Calculated properties

| crystal | symmetry | system | observed | functional | remark | result |
|---|---|---|---|---|---|---|
| ScGaAl2N4 | P3m1 | -1% uniaxial strain along [0001] | - | r2SCAN0 | - | computed smallest direct gap 5.389 eV |
| CuInGa4Te8 | P-42m | - | - | r2SCAN | - | volume 31 Å³ per atom |
| YCuMg5 | P4/mmm | - | - | PBEsol | - | formation energy 0.0 eV per atom |
| CaAuAs | P63mc | - | - | mBEEF | doubtful | volume 23 Å³ per atom |
| BrCl7Sr4 | Pm | - | - | LDA | - | electron effective mass 0.36 electron masses |
| MoRu2Ni2 | I4mm | - | - | PBEsol | - | density of states within about 0.2 eV of the Fermi level 1.176 states/eV per atom; shear modulus (Hill average) 121.7 GPa; Young's modulus (Hill average) 318.9 GPa; elastic constant C11 449.0 GPa; elastic constant C12 174.3 GPa; elastic constant C13 229.1 GPa |
| Al2EuNiZn | I4mm | - | - | rVV10+U | - | volume 19 Å³ per atom |
| K2O4RbRe | I-4 | under an applied pressure of 5 GPa | - | PBEsol | - | static dielectric constant 7 |
| Cl6CsLaNa2 | R3 | with the lattice vectors of CsNa2YCl6 | - | PBEsol | - | static dielectric constant 6 |
| Ge2LaPdSi | I4mm | +2% (100) biaxial strain | - | HSE06 | doubtful | energy relative to the unstrained cell 8.088 meV/atom |
| IrIn | Pm-3m | - | - | TM | - | density of states within about 0.4 eV of the Fermi level 0.522 states/eV per atom |
| NTiW | C2/m | - | - | SevenNet-0 (machine-learned potential) | - | volume 12 Å³ per atom |
| ClHORb2 | P21/m | - | - | r2SCAN | - | electron effective mass 0.44 electron masses |
| scheelite-type LuO4V | - | +1.2% (110) biaxial strain | unstrained LuO4V (I41/amd): band gap 3.87 eV (luminescence excitation spectra) | TPSSh | - | computed band gap 3.5 eV |
| 1T-Se2V | - | -1.6% (0001) biaxial strain | - | LDA | doubtful | lowest optical phonon at the zone centre (negative if imaginary) 154.3 cm⁻¹ |
| BiCl6CsCu2 | R-3 | - | - | SevenNet-0 (machine-learned potential) | - | lowest optical phonon at the zone centre (negative if imaginary) 28.43 cm⁻¹ |
| LaAl3 | Pm-3m | - | - | PET-OMat-S (machine-learned potential) | - | volume 22 Å³ per atom |
| NaPt2Se3 | R-3m | - | - | r2SCAN | without LO-TO splitting | highest zone-center phonon 225 cm⁻¹ |
| SeZn | P3m1 | +3% biaxial strain in (0001), no Poisson relaxation | unstrained SeZn (zinc blende, F-43m): highest zone-centre phonon 205 cm⁻¹ (powder, 300 K, Raman scattering) | PBEsol | without LO-TO splitting | highest zone-center phonon 230 cm⁻¹ |
| LiMn3S4F2 | P-3m1 | +2% uniaxial strain along [11-20] | - | r2SCAN | - | magnetic moment 1.2 μB per atom |
| GePdS4 | P2/m | under an applied pressure of 8 GPa | - | r2SCAN+rVV10 | - | longest distance from Pd to its first shell of neighbours 2.355 Å; change in volume -13.65 % |
| AlAs5Ga2In2 | I-4m2 | - | - | HISS | - | computed band gap 1.6 eV |
| MoTe2 | P63mc | - | MoTe2 (P63/mmc): volume 24.96 Å³/atom (diffraction) | r2SCAN+rVV10 | - | volume 26 Å³ per atom |
| Ge2Pd6S | P-62m | - | - | MS-PBEl | doubtful: it includes the strain energy of another functional's geometry | formation energy -0.4 eV per atom |